Benchmark for La4FeSb2S10 (Pbcm)

### Volume
| source | value | notes |
|---|---|---|
| r²SCAN0 | 22.8 Å³/atom | calculated |
| DFT-r2SCAN | 22.78 Å³/atom | calculated |
| DFT-PBEsol | 21.43 Å³/atom | calculated |
| BLYP | 24.48 Å³/atom | calculated |
| r²SCANh | 22.8 Å³/atom | calculated |
| DFT-PBE | 22.64 Å³/atom | calculated |
| B3LYP | 24.09 Å³/atom | calculated |
| RPBE | 23.5 Å³/atom | calculated |
| r²SCAN+D4 | 22.5 Å³/atom | calculated |
| PBE+U | 22.92 Å³/atom | calculated |
| DFT-HSE06 | 22.61 Å³/atom | calculated |
| PBE0 | 22.63 Å³/atom | calculated |
| DFT (LDA) | 20.86 Å³/atom | calculated |
| PBE+D3 | 21.65 Å³/atom | calculated |
| expt. | 22.43 Å³/atom | 293 K, diffraction |